DFT results

| crystal | symmetry | functional | remark | computed band gap [eV] | experimental value |
|---|---|---|---|---|---|
| CaGeO3 garnet | - | HSE06 hybrid DFT | - | 4.58 | - |
| rhombohedral CaLa2CoO6 | No. 148 | HSE06 hybrid DFT | - | 3.03 | - |
| tetragonal MgCd2ZnTe4 | No. 82 | HSE06 hybrid DFT | - | 2.12 | - |
| triclinic NaGeTe2 | No. 2 | G0W0 with spin-orbit coupling | - | 1.53 | - |
| trigonal La7ScTi8Sb8O48 | No. 149 | r2SCANh | - | 4.38 | - |
| KGa3 | I-4m2 | HSE06 hybrid DFT | - | 0.55 | - |
| trigonal NaRhSe2 | No. 164 | HSE06 hybrid DFT | - | 1.58 | - |
| rhombohedral TiTa4W3 | No. 160 | r2SCAN meta-GGA | - | 0.00 | - |
| SnSi2O6 | C2/c | HSE06 hybrid DFT | - | 5.30 | - |
| monoclinic ZrMo2O8 | No. 15 | HSE06 hybrid DFT | - | 4.35 | - |
| cubic NdMg2Ag | No. 225 | r2SCAN meta-GGA | 4f levels left out | 0.00 | - |
| orthorhombic Mg2ZnO3 | No. 71 | HSE06 hybrid DFT | - | 4.81 | - |
| triclinic Cd15Be8PdO24 | No. 1 | r2SCAN meta-GGA | - | 0.76 | - |
| RbTiTaO5 | Pnma | HSE06 hybrid DFT | - | 4.75 | - |
| CuPt-ordered Ga2AsP | No. 160 | HSE06 hybrid DFT | - | 1.92 | Ga2AsP (alloy, F-43m): band gap 2.0 eV (300 K) |
| monoclinic Cd2Ti3O8 | No. 12 | DD-r2SCANH with spin-orbit coupling | - | 4.70 | - |